First-principles data

trigonal LaYO3 (No. 156), uniaxial strain ∥ [1-100]: -1.2% by DFT (PBE) → volume 15.2 Å^3/atom
tetragonal MnFe2Ni9 (No. 123), +1% (001) biaxial strain by DFT (PBEsol) → lattice strain Δd/d0 of the (001) planes -1.151 %
NbWO4 (Cmmm), +1.5% uniaxial strain along [001] by DFT (PBE) → lattice parameter a 7.011 Å, length of lattice vector b 7.072 Å, lattice parameter c 2.840 Å, mass per unit volume 8.037 g cm⁻³, average nearest-neighbor distance ⟨dNN⟩ 2.010 Å, shortest W nearest-neighbour distance 1.973 Å
tetragonal TiTaAl2 (No. 123) by DFT (PBE) → ΔEf -0.32 eV per atom
w-BN (P63mc), at 4 GPa by DFT-LDA → lowest q = 0 optical phonon frequency ν_opt (minus sign if imaginary) 475.6 1/cm, average high-frequency dielectric constant 4.565, zero-frequency electronic refractive index (directional average) 2.136, birefringence Δn (ne − no) 0.037; vs lab value: BN (F-43m) at ambient pressure: electronic permittivity = 4.46; BN (hexagonal layered (hBN), P63/mmc) at ambient pressure: size of the birefringence = 0.9 (single crystal, at 250 nm, optically negative, imaging spectroscopic ellipsometry); BN (zincblende, F-43m) at ambient pressure: refractive index = 2.1
tetragonal PdAu2Ag2Sb (No. 115), shear strain of +1.5% between the [110] and [001] directions by DFT-LDA → N(E) within ~0.2 eV of EF 0.417 states/eV per atom, strain-induced change in total energy 0.306 meV/atom, τ 0.356 GPa
orthorhombic Hf2ZrNbO8 (No. 38) by PET-OMAD-S (machine-learned potential) → volume 10.7 Å^3/atom
orthorhombic TiNbCo4Al2 (No. 25), uniaxial strain ∥ [001]: -2% by DFT (PBEsol) → volume 12.5 Å^3/atom
chalcopyrite CuGaSe2, +1% (001) biaxial strain by DFT (PBE) → lattice strain Δd/d0 of the (001) planes -1.155 %
monoclinic GeSi2 (No. 12), (001) plane strained biaxially by -4.5%, remaining dimensions unchanged by Tersoff (force field) → strain-induced change in total energy 65.71 meV/atom, half-trace of the in-plane stress tensor (compression negative) -12.27 GPa
tetragonal ordered PbZr0.5Ti0.5O3 (No. 99), uniaxial strain ∥ [110]: -3% by DFT (PBEsol) (remark: doubtful: it relaxed to a cell whose proportions differ from the given one's by over 8%) → me* 0.75 m₀
orthorhombic ordered Ta0.5Nb0.5P (No. 44), +1% (001) biaxial strain by DFT (PBEsol) → volume 15.7 Å^3/atom